crystal	space group	system	experimental value	functional	remark	result
orthorhombic SnGeSi₄	Imm2	-	-	DFT (PBE)	-	cell parameter a 4.029 Å; cell parameter along the b axis 4.034 Å; unit-cell parameter c 17.16 Å
LiH	Fm-3m	(110) surface, 7.0 Å film	-	rSCAN	-	CBM depth below vacuum 1.02 eV
L12 scandium trialuminide	-	-	-	DFT (PBE)	-	density of states within about 0.4 eV of the Fermi energy 0.323 states/eV per atom
trigonal Cd₂PI	P3m1	(112̄0) face, film thickness 10.9 Å	-	DFT (PBE)	-	CBM depth below vacuum 3.93 eV
monoclinic ordered In₀.₄Ga₀.₆As	C2	(100) face, film thickness 9.2 Å	-	DFT (PBE)	-	CBM depth below vacuum 3.92 eV
petříčekite (copper diselenide)	-	(100) face, film thickness 10.0 Å	-	DFT (PBEsol)	-	E_vac − EF 4.98 eV
rock-salt SrTe	Fm-3m	(110) surface, 4.8 Å film	bulk SrTe (Fm-3m): smallest direct gap 3.6 eV (optical spectroscopy)	HSE06+D3(BJ)	-	calculated direct band gap 2.964 eV
orthorhombic TiTa	Cmmm	-	-	DFT (PBEsol)	-	enthalpy of formation 0.06 eV atom⁻¹
monoclinic ordered GeS₀.₅Se₀.₅	P2₁/m	-	-	rev-vdW-DF2	-	average interlayer spacing 5.376 Å
RbBe2BO3F2	R32	neutral B vacancy, 36-atom cell, from the pure elements	-	LAK	doubtful: it includes the strain energy of another functional's geometry	E_f 11.98 eV
orthorhombic TiCrH	Amm2	(110) face, film thickness 5.0 Å	-	DFT (PBE)	doubtful	density of states within about 0.2 eV of the Fermi energy 0.884 states/eV per atom
trigonal VSiC₂	P3m1	(112̄0) face, film thickness 7.8 Å	-	DFT (PBE)	-	CBM depth below vacuum 4.36 eV
orthorhombic palladium monogermanide	-	(010) face, film thickness 5.3 Å	-	optB88-vdW	-	calculated energy gap 0.00 eV
tetragonal lithium iron(III) oxide (LiFeO₂)	I4₁/amd	(001) face, film thickness 8.1 Å	-	MACE-MPA-0 (machine-learned potential)	-	surface formation energy 0.78 J m⁻²
hexagonal gallium(II) sulfide (GaS)	P6̄m2	-	GaS (P63/mmc): volume 21.57 Å³/atom (diffraction)	DFT (LDA)	-	average volume per atom 20.5 Å³/atom
Zr3NbC4	R-3m	-	-	DFT (PBEsol)	-	cell parameter a 3.255 Å; unit-cell parameter c 31.94 Å
monoclinic LiAg₃Br₄	C2/m	(010) face, film thickness 10.2 Å	-	DFT (PBE)	-	average nearest-neighbour interatomic distance 2.655 Å; extent of the slab's atomic coordinates along the surface normal 8.891 Å; shortest interatomic distance d_min 2.419 Å
RuNi2Si6	Immm	(001) surface, 17.5 Å film	-	DFT (PBE)	-	average nearest-neighbour interatomic distance 2.359 Å; extent of the slab's atomic coordinates along the surface normal 15.69 Å; shortest interatomic distance d_min 2.344 Å
trigonal Y₂Ge₂Te₅	P3̄m1	-	-	HSE06@PBE	-	calculated largest spacing between adjacent energy levels near the Fermi level 1.410 eV; calculated gap between the highest occupied and lowest unoccupied levels 1.410 eV
orthorhombic ordered CoBr₀.₅Cl₂.₅	Amm2	-	-	DFT (LDA)	-	mh* (harmonic average over directions) 6.019 m_e
monoclinic VSnS₂Se₂	Pm	sheet, 1-layer	-	PBE+D3(BJ)	-	energy of cleavage 0.44 J m⁻²
hexagonal Ta5Si3	P63/mcm	Mo substituting for Ta (8-fold site), 1 in 20	-	DFT (PBE)	-	density of states within about 0.4 eV of the Fermi energy 0.607 states/eV per atom
monoclinic GaAl₂B₃N₆	Cm	neutral boron-site vacancy (site 3 of 3), 36-atom host supercell	-	DFT (PBEsol)	-	average outward displacement of the defect's nearest neighbors 0.427 Å; maximum atomic displacement in the host lattice 0.657 Å
4H-SnS2	P63mc	Br substituting for S (site 1 of 2), 1 in 16	-	PBEsol+D3(BJ)	doubtful: it includes the strain energy of another functional's geometry	energy of substitution -0.03 eV